Computed values

* FeCoPtNi in Pmmm, orthorhombic: DFT (r2SCAN) D(E) averaged from about 0.2 eV below to about 0.2 eV above E_F 0.505 states/eV per atom, ⟨v_F⟩ 4.690 10⁵ m/s, spin polarization near the Fermi level -44.10 %, largest on-site spin moment 3.125 Bohr magnetons
* L12 NbRu₃ in Pm-3m, cubic: SCAN D(E) averaged from about 0.2 eV below to about 0.2 eV above E_F 1.076 states/eV per atom, ⟨v_F⟩ 4.973 10⁵ m/s
* Sr₂In₂AlPb in P3m1, trigonal, +3.6% uniaxial deformation along [1-100]: DFT-LDA D(E) averaged from about 0.2 eV below to about 0.2 eV above E_F 0.450 states/eV per atom, strain energy 4.489 meV atom⁻¹, uniaxial stress (tension positive) 0.894 GPa
* Hf6CoBi2 in P-62m, -3% biaxial strain in the (0001) plane: DFT (PBE) D(E) averaged from about 0.2 eV below to about 0.2 eV above E_F 0.803 states/eV per atom, strain energy 26.50 meV atom⁻¹, mean in-plane stress (negative in compression) -6.643 GPa
* Hf2N in P42/mnm, +3% uniaxial strain along [001], other dimensions held: WC D(E) averaged from about 0.2 eV below to about 0.2 eV above E_F 0.451 states/eV per atom
* LaCuMo₂O₆ in P4/mmm, tetragonal: r2SCAN+D3(BJ) D(E) averaged from about 0.2 eV below to about 0.2 eV above E_F 0.390 states/eV per atom
* Zr2SSeTe2 in P3m1, +1% uniaxial strain along [1-100]: optB88-vdW (remark: doubtful) D(E) averaged from about 0.2 eV below to about 0.2 eV above E_F 0.173 states/eV per atom
* L10 FeNi in P4/mmm, -3% uniaxial strain along [110]: DFT (r2SCAN) D(E) averaged from about 0.2 eV below to about 0.2 eV above E_F 0.584 states/eV per atom, ⟨v_F⟩ 5.359 10⁵ m/s, spin polarization near the Fermi level -54.18 %, largest on-site spin moment 2.938 Bohr magnetons, strain energy 2.408 meV atom⁻¹, uniaxial stress (tension positive) -2.683 GPa [measured: unstrained Fe0.5Ni0.5 (alloy, Fm-3m): ordered moment = 2.54 μB (single crystal, for Fe, 300 K, disordered, neutron scattering)]
* Ru₄Co₃ in R-3m, rhombohedral: DFT (PBEsol) D(E) averaged from about 0.2 eV below to about 0.2 eV above E_F 1.388 states/eV per atom, spin polarization near the Fermi level -2.65 %, largest on-site spin moment 0.918 Bohr magnetons
* B2 RuAl in Pm-3m, +2.4% biaxial strain in the (001) plane: DFT (PBE) D(E) averaged from about 0.2 eV below to about 0.2 eV above E_F 0.835 states/eV per atom, ⟨v_F⟩ 5.278 10⁵ m/s, strain energy 15.33 meV atom⁻¹, mean in-plane stress (negative in compression) 7.286 GPa
* PtPdSi in Pm, +2.25% biaxial strain in the (001) plane, other dimensions held: DFT (PBEsol) D(E) averaged from about 0.2 eV below to about 0.2 eV above E_F 0.213 states/eV per atom, strain energy 19.71 meV atom⁻¹, mean in-plane stress (negative in compression) 9.331 GPa
* FeTaSe₄, isolated sheet, uniaxial strain of +3.6% parallel to the shortest primitive vector, no Poisson relaxation: DFT (PBEsol) D(E) averaged from about 0.2 eV below to about 0.2 eV above E_F 0.305 states/eV per atom
* IrMoO₅ in Amm2, orthorhombic, (001) in-plane biaxial strain of -1.6%: DFT (r2SCAN) D(E) averaged from about 0.2 eV below to about 0.2 eV above E_F 0.231 states/eV per atom, strain energy 12.97 meV atom⁻¹, mean in-plane stress (negative in compression) -9.932 GPa
* face-centered cubic Pd: DFT (PBE) D(E) averaged from about 0.2 eV below to about 0.2 eV above E_F 2.131 states/eV per atom, ⟨v_F⟩ 2.925 10⁵ m/s, Drude plasma energy ħω_p averaged over directions 7.422 eV, product of resistivity and electron mean free path, averaged over directions 4.130 10⁻¹⁶ Ω m² [measured: plasma energy = 5.5 eV]
* AuAgSn₂ in Pmma, orthorhombic: DFT (r2SCAN) D(E) averaged from about 0.2 eV below to about 0.2 eV above E_F 0.324 states/eV per atom
* SnZnTe₂ in P-6m2, hexagonal: rev-vdW-DF2 D(E) averaged from about 0.2 eV below to about 0.2 eV above E_F 0.224 states/eV per atom
* Hf₂VTiSi₄ in Pm, monoclinic: rev-vdW-DF2 D(E) averaged from about 0.2 eV below to about 0.2 eV above E_F 0.483 states/eV per atom
* Ru2NiAl3 in Cmmm, -1.5% biaxial strain in the (001) plane: DFT-LDA (remark: doubtful: the average over energy may be far from the value at the Fermi level itself, and can even change the other way) D(E) averaged from about 0.2 eV below to about 0.2 eV above E_F 0.243 states/eV per atom
* VS₂ in P-3m1, trigonal: PBE+D3(BJ) D(E) averaged from about 0.2 eV below to about 0.2 eV above E_F 0.685 states/eV per atom, ⟨v_F⟩ 3.406 10⁵ m/s, polycrystalline shear modulus in the Voigt-Reuss-Hill approximation 44.59 GPa, Young's modulus E in the Hill approximation 105.3 GPa, elastic stiffness constant C11 196.3 GPa, elastic stiffness constant C12 30.95 GPa
* CoPd in R-3m, rhombohedral, at 4.5 GPa: DFT-LDA D(E) averaged from about 0.2 eV below to about 0.2 eV above E_F 1.066 states/eV per atom, ⟨v_F⟩ 3.643 10⁵ m/s, spin polarization near the Fermi level -72.94 %, largest on-site spin moment 1.902 Bohr magnetons [measured: CoPd (phase not stated) at ambient pressure: ordered moment = 1.97 μB (for Co, neutron diffraction)]
* Ti₂VIr₃ in P3m1, trigonal, at 6 GPa: LAK D(E) averaged from about 0.2 eV below to about 0.2 eV above E_F 0.674 states/eV per atom
* La₂WS₆ in R-3, rhombohedral, at 4.5 GPa: DFT (PBE) (remark: doubtful) D(E) averaged from about 0.2 eV below to about 0.2 eV above E_F 0.216 states/eV per atom
* InBSb₂ in P3m1, trigonal: RPBE+D3 D(E) averaged from about 0.2 eV below to about 0.2 eV above E_F 0.236 states/eV per atom, ⟨v_F⟩ 4.861 10⁵ m/s
* Hf₂W₂N₅ in C2/m, monoclinic: DFT-LDA D(E) averaged from about 0.2 eV below to about 0.2 eV above E_F 0.206 states/eV per atom
* hcp Cd: DFT (PBEsol) D(E) averaged from about 0.2 eV below to about 0.2 eV above E_F 0.214 states/eV per atom, ⟨v_F⟩ 14.48 10⁵ m/s
* ZrAgGe in I4/mmm, +0.5% uniaxial strain along [110]: DFT (PBEsol) D(E) averaged from about 0.2 eV below to about 0.2 eV above E_F 0.287 states/eV per atom, strain energy 0.325 meV atom⁻¹, uniaxial stress (tension positive) 1.319 GPa
* ordered W₀.₅Mo₀.₅ in R-3m, rhombohedral, at 3 GPa: DFT (PBE) D(E) averaged from about 0.2 eV below to about 0.2 eV above E_F 0.764 states/eV per atom, ⟨v_F⟩ 6.753 10⁵ m/s
* β-FeB, ferromagnetic: revPBE D(E) averaged from about 0.2 eV below to about 0.2 eV above E_F 0.838 states/eV per atom, spin polarization near the Fermi level -52.15 %, largest on-site spin moment 1.445 Bohr magnetons [measured: FeB (Pnma): ordered moment = 1.1 μB (for Fe, 4 K, magnetisation)]
* NbMoS3Se, sheet, -1.5% uniaxial strain along a shortest lattice vector: DFT (PBEsol) D(E) averaged from about 0.2 eV below to about 0.2 eV above E_F 0.486 states/eV per atom
* NiP in P6₃/mmc, hexagonal: DFT (PBEsol) D(E) averaged from about 0.2 eV below to about 0.2 eV above E_F 0.416 states/eV per atom, ⟨v_F⟩ 5.918 10⁵ m/s
* PtPdNi2Ge4 in Pm, +2.25% biaxial strain in the (001) plane: DFT (PBEsol) D(E) averaged from about 0.2 eV below to about 0.2 eV above E_F 0.284 states/eV per atom, strain energy 8.741 meV atom⁻¹, mean in-plane stress (negative in compression) 4.231 GPa
* Mn₃FeP₄ in Pm, monoclinic: AM05 D(E) averaged from about 0.2 eV below to about 0.2 eV above E_F 0.721 states/eV per atom, spin polarization near the Fermi level -42.59 %, largest on-site spin moment 1.365 Bohr magnetons